Calculated properties

formula	symmetry	system	functional	remark	result	expt.
Au2 Cu2 In3 Sn1	Pmm2, orthorhombic	+0.5% biaxial strain parallel to (001)	optB88-vdW	-	density of states N(E) averaged over approximately E_F ± 0.2 eV 0.336 states/eV per atom	-
Al2 Ga1	C2/c, monoclinic	at a pressure of 4 GPa	RPBE	-	density of states N(E) averaged over approximately E_F ± 0.2 eV 0.371 states/eV per atom	-
Ge1 Pt4 Si3	Pm, monoclinic	-	r²SCAN	-	density of states N(E) averaged over approximately E_F ± 0.2 eV 0.234 states/eV per atom	-
hexagonal close-packed Zr	-	-	rev-vdW-DF2	-	density of states N(E) averaged over approximately E_F ± 0.2 eV 1.137 states/eV per atom; mean Fermi velocity ⟨v_F⟩ 3.159 10⁵ m/s	-
Nb1 O2	I4₁/amd, tetragonal	-3% biaxial strain parallel to (001)	GGA-PBEsol	-	density of states N(E) averaged over approximately E_F ± 0.2 eV 0.202 states/eV per atom; ΔE vs. the undeformed cell 55.19 meV/atom; average in-plane stress (σ_xx + σ_yy)/2 (tensile > 0) -26.97 GPa	-
Re1 S1 Te3 W1	P3m1, trigonal	-	r²SCAN	-	density of states N(E) averaged over approximately E_F ± 0.2 eV 0.489 states/eV per atom	-
Ru2 Si3 W1 Zr3	Amm2, orthorhombic	-	LDA	-	density of states N(E) averaged over approximately E_F ± 0.2 eV 0.394 states/eV per atom	-
NiSi2	Fm-3m	at 9 GPa	PW91	-	density of states N(E) averaged over approximately E_F ± 0.2 eV 0.290 states/eV per atom; mean Fermi velocity ⟨v_F⟩ 6.555 10⁵ m/s	-
Mn1 Rb1 Te2	I4̄m2, tetragonal	+1.5% biaxial strain parallel to (001)	GGA-PBEsol	-	density of states N(E) averaged over approximately E_F ± 0.2 eV 0.432 states/eV per atom; mean Fermi velocity ⟨v_F⟩ 3.786 10⁵ m/s; spin polarization ratio near the Fermi energy 99.89 %; maximum local spin moment 3.745 μ_B; average in-plane stress (σ_xx + σ_yy)/2 (tensile > 0) 0.222 GPa	-
Hf1 Zr1	P6̄m2, hexagonal	-	MS2	-	density of states N(E) averaged over approximately E_F ± 0.2 eV 0.811 states/eV per atom; mean Fermi velocity ⟨v_F⟩ 3.516 10⁵ m/s	-
Hf1 S3 Se1 W1	P3m1, trigonal	-	rev-vdW-DF2	-	density of states N(E) averaged over approximately E_F ± 0.2 eV 0.259 states/eV per atom	-
L12 Ni₃Ge	Pm3̄m, cubic	at a pressure of 4 GPa	GGA-PBEsol	doubtful	density of states N(E) averaged over approximately E_F ± 0.2 eV 0.465 states/eV per atom	-
Sb1 Te1 V2	P6̄m2, hexagonal	-	GGA-PBEsol	not the ground state	density of states N(E) averaged over approximately E_F ± 0.2 eV 0.775 states/eV per atom; mean Fermi velocity ⟨v_F⟩ 2.470 10⁵ m/s; spin polarization ratio near the Fermi energy 39.55 %; maximum local spin moment 1.494 μ_B	-
C2 V1 Zr1	P4/mmm, tetragonal	-	r²SCAN	-	density of states N(E) averaged over approximately E_F ± 0.2 eV 0.472 states/eV per atom; mean Fermi velocity ⟨v_F⟩ 4.131 10⁵ m/s	-
As1 In2 Sb1	C222, orthorhombic	-1.5% strain along [100], no Poisson relaxation	GGA-PBEsol	-	density of states N(E) averaged over approximately E_F ± 0.2 eV 0.395 states/eV per atom; ΔE vs. the undeformed cell 1.616 meV/atom; applied uniaxial stress (σ > 0 for tension) -1.398 GPa	-
C1 Ge3	Pmn2₁, orthorhombic	-	GGA-PBEsol	-	density of states N(E) averaged over approximately E_F ± 0.2 eV 0.085 states/eV per atom	-
As1 Ba1 P1 Sn2	P4mm, tetragonal	constrained to the BaZn₂PAs lattice	rev-vdW-DF2	-	density of states N(E) averaged over approximately E_F ± 0.2 eV 0.801 states/eV per atom	-
C2 Cd2 Re1	Imm2, orthorhombic	-	WC	-	density of states N(E) averaged over approximately E_F ± 0.2 eV 0.388 states/eV per atom	-
Fe3Se4	C2/m	-	GGA-PBEsol	-	density of states N(E) averaged over approximately E_F ± 0.2 eV 0.901 states/eV per atom; spin polarization ratio near the Fermi energy -27.82 %; maximum local spin moment 1.357 μ_B	ordered moment = 2.27 μB (monoclinic Cr3S4 type, powder, for Fe, 4.2 K, neutron diffraction)
K1 O6 Pb2 Sc1	Amm2, orthorhombic	-	LDA	doubtful	density of states N(E) averaged over approximately E_F ± 0.2 eV 0.122 states/eV per atom	-
Ge1 Ni1 Pd1 Si1	P2₁/m, monoclinic	(001) plane strained biaxially by +4.5%, remaining dimensions unchanged	GGA-PBE	-	density of states N(E) averaged over approximately E_F ± 0.2 eV 0.382 states/eV per atom; ΔE vs. the undeformed cell 51.06 meV/atom; average in-plane stress (σ_xx + σ_yy)/2 (tensile > 0) 11.14 GPa	-
N2 Ti1 Zr1	Pmmn, orthorhombic	-	RPBE	-	density of states N(E) averaged over approximately E_F ± 0.2 eV 0.396 states/eV per atom	-
Cu1 O1	P6₃mc, hexagonal	-	LDA	-	density of states N(E) averaged over approximately E_F ± 0.2 eV 1.042 states/eV per atom; mean Fermi velocity ⟨v_F⟩ 2.429 10⁵ m/s; energy per atom referenced to the I4/mmm structure 50.00 meV/atom	-
fcc Ru	-	-	revPBE	-	density of states N(E) averaged over approximately E_F ± 0.2 eV 1.115 states/eV per atom; mean Fermi velocity ⟨v_F⟩ 6.640 10⁵ m/s	-